With r2SCAN, we obtain for rhombohedral Mg2HfBiO6 (space group No. 146) a unit-cell parameter a of 5.364 Å, a lattice constant c of 14.35 Å, a mass density of 7.411 g/cm3, a mean NN distance of 2.056 Å, a d_min(Bi–first shell) of 2.202 Å and a maximum distance from Bi to its first-shell neighbors of 2.317 Å.

Calculations on tetragonal Sc4RuCo (space group No. 123) ((001) biaxial strain, ε = +0.5%) with PBEsol yield an average volume per atom of 18.9 Å³/atom.

Calculations on orthorhombic Au6InSb (space group No. 25) (+3% strain along [100], no Poisson relaxation) with PET-MAD-S 1.6 (machine-learned potential) (remark: doubtful: it relaxed to a cell whose proportions differ from the given one's by over 8%) yield a strain energy of 6.354 meV atom⁻¹ and a longitudinal stress in uniaxial tension (+) or compression (−) of 3.198 GPa.

With PBEsol, we obtain for monoclinic Hf3Zr2N4 (space group No. 12) ((001) biaxial strain, ε = +2.4%) a DOS within ~0.2 eV of EF of 0.424 states/eV per atom, a strain energy of 18.88 meV atom⁻¹ and an average in-plane stress (tensile positive) of 9.484 GPa.

With HLE17, we obtain for cubic perovskite SrFeO3 (space group No. 221) (biaxially strained by +2% in the (001) plane, cell otherwise fixed) a net spin moment of 0.83 μB/atom. In experiments on unstrained SrFeO3 (Pm-3m), the saturation moment per atom is 0.7 μB (in a saturating field, 4 K, pulsed-field magnetization along [111]).

With PBEsol, we obtain for TaNb2Si6 (space group P1) a DOS within ~0.4 eV of EF of 0.321 states/eV per atom and a relative energy vs. C222 ordering of 0.076 meV atom⁻¹.

Calculations on tetragonal VPt (space group No. 123) with HSE06 yield an average volume per atom of 13.8 Å³/atom. In the lab, it shows a volume of 14.08 Å³/atom (diffraction).

With SevenNet-l3i5 (machine-learned potential), we obtain for rhombohedral TlICl6 (space group No. 166) (remark: without LO-TO splitting) a highest-frequency Γ mode without LO–TO splitting of 277 cm^-1.

Calculations on FePtSe4 (space group P21/c) with r2SCAN (remark: doubtful) yield a frequency of the lowest Γ-point optical mode (negative values denote imaginary frequencies) of 67.02 cm^-1.

Calculations on LiGaSe2 (space group Pccm) with r2SCAN+D3(BJ) yield an average volume per atom of 23.2 Å³/atom. In experiments on LiGaSe2 (Pna21), the volume is 22.98 Å³/atom (diffraction).

With PET-MAD-S 1.6 (machine-learned potential), we obtain for Sc2PSe (space group Pmmn) (on the lattice of Sc2AsSe) a GH of 48.99 GPa, a Hill Young's modulus EH of 119.2 GPa, a νH of 0.216, an isotropic aggregate VP of 5.782 km s⁻¹, a S-wave velocity of the polycrystalline material of 3.480 km s⁻¹ and a Debye temperature from elastic constants of 418.6 K.

With SCAN, we obtain for Li2Ta2SeTe3 (space group P3m1) (at 1 GPa) a CBM effective mass of 0.43 m0.

Calculations on trigonal RuCuF6 (space group No. 163) with SevenNet-0 (machine-learned potential) yield a second-order elastic constant C11 of 41.48 GPa, a second-order elastic constant C12 of 14.45 GPa, a second-order elastic constant C13 of 19.01 GPa, a second-order elastic constant C33 of 59.75 GPa and a second-order elastic constant C44 of -0.88 GPa.

Calculations on triclinic CrPtF6 (space group No. 2) (antiferromagnetic order between adjacent (100) planes) with SOGGA (remark: doubtful: it includes the strain energy of another functional's geometry) yield a ΔE vs. ferromagnetic start of 167.9 meV per Cr atom.

With PBEsol, we obtain for magnetite (Fe3O4) (space group No. 227) (+2% strain along [110], no Poisson relaxation) a DOS within ~0.4 eV of EF of 0.517 states/eV per atom, an electron spin polarization in an energy window around EF of -70.04 %, a maximum atom-resolved spin moment of 3.523 μB, a strain energy of 3.070 meV atom⁻¹ and a longitudinal stress in uniaxial tension (+) or compression (−) of 5.163 GPa. When unstrained Fe3O4 (Fd-3m) is measured, the ordered moment is 3.7 μB (powder, for Fe, 298 K, B (octahedral) site, room temperature uncertain).

Calculations on tetragonal Ge8S3Se4Te (space group No. 123) with PET-OMat-S (machine-learned potential) (remark: without LO-TO splitting) yield a highest-frequency Γ mode without LO–TO splitting of 220 cm^-1.

Calculations on tetragonal IrAl8 (space group No. 139) with GAM yield a DOS within ~0.2 eV of EF of 0.434 states/eV per atom.

Calculations on tetragonal RhNi5Cu4 (space group No. 123) with PBEsol yield a mass density of 9.733 g/cm3, a mean NN distance of 2.482 Å, a unit-cell parameter a of 2.527 Å, a lattice constant c of 17.38 Å and an avg. NN distance at the Rh site (12 neighbors) of 2.541 Å.

With PBEsol, we obtain for rhombohedral FeMn2TiO6 (space group No. 146) an enthalpy of formation of -1.96 eV per atom.

Calculations on rhombohedral BaZnGe2O6 (space group No. 148) with HSE06 yield an enthalpy of formation of -1.96 eV per atom.

With r2SCAN, we obtain for Ru8Si (space group I4/mmm) (+2.4% uniaxial strain along [110]) an average lateral strain of -0.756 %.

Calculations on tetragonal Zr4MoN4 (space group No. 87) ((001) biaxial strain, ε = -1.5%) with r2SCAN yield a unit-cell parameter a of 6.965 Å, a lattice constant c of 4.616 Å, a mass density of 7.665 g/cm3, a mean NN distance of 2.198 Å, a d_min(Zr–first shell) of 2.197 Å and a maximum distance from Zr to its first-shell neighbors of 2.308 Å.

Calculations on rhombohedral Co4Sb4SeS3 (space group No. 146) (lattice fixed to that of Ir4Sb4SeS3) with HSE06 yield a CBM effective mass of 4.81 m0.

Calculations on tetragonal LaMnIn5 (space group No. 123) with r2SCAN+SOC (remark: doubtful: the run may have ended in a false, metastable or unconverged electronic or spin state) yield a maximum atom-resolved spin moment of 3.554 μB.

Calculations on CdZn3S3Te (space group R3m) with LDA (remark: without LO-TO splitting) yield a highest-frequency Γ mode without LO–TO splitting of 304 cm^-1.

Calculations on Ag2PdSn (space group P21/m) (+3% shear strain between [010] and [100]) with r2SCAN yield a DOS within ~0.2 eV of EF of 0.333 states/eV per atom, a strain energy of 0.476 meV atom⁻¹ and a σ_shear of 0.309 GPa.

Calculations on Nb3AlN (space group Cmcm) with PET-MAD-S 1.6 (machine-learned potential) yield a GH of 84.95 GPa, a Hill Young's modulus EH of 221.1 GPa, a νH of 0.302, an isotropic aggregate VP of 6.414 km s⁻¹, a S-wave velocity of the polycrystalline material of 3.419 km s⁻¹ and a Debye temperature from elastic constants of 465.2 K.

With GAM, we obtain for tetragonal La2NiO4 (space group No. 139) a net spin moment of 0.00 μB/atom.

Calculations on monoclinic C8H4N2S2 (space group No. 14) with HSE06+D3(BJ) (remark: doubtful) yield a CBM effective mass of 5.81 m0.

Calculations on monoclinic InGaB4As6 (space group No. 8) ([001] axis strained uniaxially by -2%) with PBE0 yield a computed electronic band gap of 1.46 eV.

With BLYP, we obtain for half-Heusler HfNiSn (space group No. 216) a GH of 73.24 GPa, a Hill Young's modulus EH of 183.9 GPa, a second-order elastic constant C11 of 225.8 GPa, a second-order elastic constant C12 of 74.96 GPa and a second-order elastic constant C44 of 71.82 GPa. In experiments on it, the shear modulus is 65.9 GPa (half-Heusler, isotropic polycrystal, printed as c44, RUS) and the Young's modulus is 161.1 GPa (half-Heusler, polycrystal, RUS).

With r2SCAN, we obtain for monoclinic InAl3BAs5 (space group No. 8) a hole effective mass (harmonic mean over directions) of 0.216 m0.